Calculated properties

* LiPdH2 (P4/mmm), spin-orbit: if heavy: r2SCAN ω_log (r2SCAN, with any SOC correction) 47.9 meV, r2SCAN London penetration depth λ_L in the clean limit, including any SOC correction 37 nm, clean-limit coherence length (r2SCAN, with any SOC correction) 520 nm, spread of the SC gap Δ(k) over the FS (r2SCAN, incl. any SOC correction) 145 %, electron–phonon coupling constant times mean square phonon energy (r2SCAN, including any spin–orbit correction) 2966 meV²
* Li2BaTb3ScTe6 (R3m): r2SCAN formation energy from the elements -1.48 eV/atom
* Al2O3 (R-3): r2SCAN volumetric mass density 3.86 g/cm^3, energy above the convex hull of competing phases 86 meV atom⁻¹, cohesive energy 6.36 eV/atom [expt.: Al2O3 (phase not stated): density = 4 g/cm³ (300 K), cohesive energy = 3076 kJ/mol (298 K, standard enthalpy of atomisation)]
* In2NbS2 (R3m): r2SCAN+rVV10 cell volume per atom 21.8 Å3/atom
* KCuHfTeSe2 (Cmcm): r2SCAN+rVV10 formation energy from the elements -1.14 eV/atom
* MgSb2Se2S2 (P63mc): r2SCAN+rVV10 bulk modulus B 41 GPa
* AuRhS2 (Pmmm): r2SCAN bulk modulus B 108 GPa
* Tl2Ta3NbO11 (31-3) surface (C2/c): r2SCAN surface energy σ 0.91 J m-2
* Mg13GeO12 (P63/mmc): r2SCAN volumetric mass density 3.74 g/cm^3, energy above the convex hull of competing phases 40 meV atom⁻¹, cohesive energy 5.04 eV/atom, density of states at the Fermi level 0.02 per eV per atom
* Ca3AlO (210) surface (Pm-3m): r2SCAN work function 2.77 eV
* BeAlB4 (Cmcm): rev-vdW-DF2 magnetic moment 0.00 μB per atom
* TlPaO3 (Pm-3m): r2SCAN magnetic moment 0.00 μB per atom
* CaV4O9 (P4/n): r2SCAN+U formation energy from the elements -2.66 eV/atom
* CuIn8O8 (Fm-3m): r2SCAN color coordinate difference a* − b* -1.0
* AlSiAsO5 (C2/c): r2SCAN formation energy from the elements -2.54 eV/atom
* CaCd2Sb2 (P-3m1), temperature: 300: r2SCAN+rVV10 LTC in the direction of easiest heat flow at room temperature from the phonon Boltzmann equation at the r2SCAN level 2.39 W/(m K), κ_L (avg., isotopically pure, 300 K, r2SCAN-BTE) 2.21 W/(m K), four-phonon scattering fraction for heat-carrying modes at room temperature from the Boltzmann transport equation with r2SCAN 15.4 %, κ-weighted median phonon MFP (r2SCAN, BTE, 300 K) 40.0 nm, κ_ph,a (300 K, r2SCAN BTE) 2.39 W/(m K), component of the lattice thermal conductivity tensor along b at room temperature (DFT-r2SCAN, BTE) 2.39 W/(m K) [expt.: thermal conductivity = 1.06 W/(m K) (295 K, less the electrons' part, measured total less a negligible Wiedemann-Franz part)]
* GaHf2TaO8 (103) surface (I-42m): r2SCAN surface energy σ 1.47 J m-2
* boron nitride (R-3m): HSE06 calculated min. direct gap 5.83 eV [expt.: BN (hexagonal (h-BN), P63/mmc): smallest direct gap = 6.4 eV (film, 300 K, photocurrent spectroscopy)]
* Cs2Cu2GeO4 (Fddd): r2SCAN+U magnetic moment 0.00 μB per atom
* Cd4ZnTe5 (R3m): r2SCAN+rVV10 κ_ph,a (300 K, r2SCAN BTE) 3.79 W/(m K), component of the lattice thermal conductivity tensor along b at room temperature (DFT-r2SCAN, BTE) 3.79 W/(m K), lattice thermal conductivity along the c axis at room temperature (BTE, r2SCAN) 3.57 W/(m K), κ-weighted median phonon MFP (r2SCAN, BTE, 300 K) 95.8 nm, κ_L (avg., isotopically pure, 300 K, r2SCAN-BTE) 3.76 W/(m K), four-phonon scattering fraction for heat-carrying modes at room temperature from the Boltzmann transport equation with r2SCAN 28.8 %
* PbPTe3 (R-3), (10-17) surface: r2SCAN+rVV10 surface energy σ 0.22 J m-2
* SrTaN2 (10-17) surface (R-3m): r2SCAN surface energy σ 0.95 J m-2
* BiSnTe3 (R-3): HSE06 calculated min. direct gap 0.60 eV
* TiIrBe2 (Fm-3m): LDA volumetric mass density 9.86 g/cm^3, energy above the convex hull of competing phases 132 meV atom⁻¹, density of states at the Fermi level 0.32 per eV per atom
* Hf3CoRh2Bi3 (112) surface (I-4m2), no spin: r2SCAN surface energy σ 1.61 J m-2
* Mg9Zn3N8 (P4/mmm): r2SCAN magnetic moment 0.00 μB per atom
* CaScTaNbO3N3 (R3): HSE06, of the electrons alone, at long wavelengths birefringence δ 0.279, refractive index n 2.538
* Sn2As (11-20) surface (P-3m1): r2SCAN+rVV10 work function 4.24 eV
* TiPo2O6 (Aea2): HSE06 calculated electronic band gap 3.94 eV
* CaMg(O2)2 (R-3): r2SCAN+rVV10 formation energy from the elements -1.99 eV/atom
* LiPd4O5 (Pmmm): r2SCAN formation energy from the elements -0.85 eV/atom
* Rb2Tl2HgMn5Te8 (Pba2): r2SCAN+rVV10 magnetic moment 0.00 μB per atom